Calculated properties

Q: What does r²SCANh give for RuVO₄ [P4̄2₁m, No. 113]?
A: The largest atomic moment is 1.05 μB and the magnetisation is 0.00 T.

Task: estimate the r²SCAN+rVV10 result for Sb4Se5S [P21].
Answer: theoretical least direct gap 1.41 eV

In the lab, AuBr (P42/ncm) shows a formation enthalpy of -0.07255 eV/atom (powder, 298.15 K, evaluated thermochemical table).
Task: estimate the HSEsol result for AuBr [P4₂/ncm, No. 138].
Answer: formation energy -0.1 eV/atom

Q: What does Boltzmann equation in PET-OMat, on a structure that the potential relaxed and DFT didn't give for KCrVO₃F₃ [P2₁2₁2₁, No. 19] (temperature: 300)?
A: The mean lattice thermal conductivity at 300 K by the Boltzmann equation in a learned potential is 1.37 W/(m K), the lattice thermal conductivity in its best direction at 300 K by the Boltzmann equation in a learned potential is 1.71 W/(m K), the lattice thermal conductivity in its worst direction at 300 K by the Boltzmann equation in a learned potential is 1.03 W/(m K), the ratio of the best direction's lattice thermal conductivity to the worst's at 300 K by the Boltzmann equation in a learned potential is 1.66, the mean lattice thermal conductivity with one isotope of each element at 300 K by the Boltzmann equation in a learned potential is 1.37 W/(m K) and the mean width of the phonons, as a share of their frequency, at 300 K by the Boltzmann equation in a learned potential is 3.49 %.

Task: estimate the PBEsol result for Hf₄CN₃ [P3m1, No. 156].
Answer: shear modulus 185 GPa and Young's modulus 452 GPa

Task: estimate the optB86b-vdW result for Pb2As [P-3m1].
Answer: volume 28 Å³/atom

Q: What does r²SCAN give for Ga₃GeAs₃(415̄0) [R3, No. 146]?
A: The surface energy is 0.8 J/m2.

Q: What does r²SCAN give for Pr4W8Si8C3 [P4/mmm] (remark: 4f moments left out)?
A: The magnetic moment is 0.0 μB/atom.

Q: What does r²SCAN+rVV10 give for Rb4BeP2 [R-3m]?
A: The shear modulus is 8 GPa and the Young's modulus is 20 GPa.

Task: estimate the r²SCAN result for Fe₃Ni [Cmmm, No. 65].
Answer: volume 11 Å³/atom

Task: estimate the the bands' velocities (r²SCAN, with PBEsol's spin-orbit correction) result for 1T-SiTe₂.
Answer: plasma energy in r2SCAN, with any correction for spin-orbit coupling 3.14 eV

Q: What does r²SCAN+U give for Sr2CuNiO4 [Amm2]?
A: The density is 5.21 g/cm³ and the energy above competing phases is 92 meV/atom.

Q: What does r²SCAN+rVV10 give for KTlMoO₄ [C2/m, No. 12]?
A: The volume is 18 Å³/atom.

Q: What does Boltzmann equation in PET-OMat, on a structure that the potential relaxed and DFT didn't give for BaMgNiP₂O₈ [R3, No. 146] (temperature: 300)?
A: The mean lattice thermal conductivity at 300 K by the Boltzmann equation in a learned potential is 2.72 W/(m K), the lattice thermal conductivity in its best direction at 300 K by the Boltzmann equation in a learned potential is 3.43 W/(m K), the lattice thermal conductivity in its worst direction at 300 K by the Boltzmann equation in a learned potential is 1.31 W/(m K), the ratio of the best direction's lattice thermal conductivity to the worst's at 300 K by the Boltzmann equation in a learned potential is 2.62, the mean lattice thermal conductivity with one isotope of each element at 300 K by the Boltzmann equation in a learned potential is 2.74 W/(m K) and the mean width of the phonons, as a share of their frequency, at 300 K by the Boltzmann equation in a learned potential is 2.16 %.

Task: estimate the HSE06 result for ZrCuPS [P3m1, No. 156].
Answer: theoretical least direct gap 1.06 eV

Q: What does phonons at Γ and the response to a field (r²SCAN+rVV10) give for CdAlBiTe [R3m, No. 160] (temperature: 600, bands: hse06, carriers: holes, doping: 19)?
A: The static permittivity, as AMSET was given it is 13.9 and the polar phonon's effective energy is 23 meV.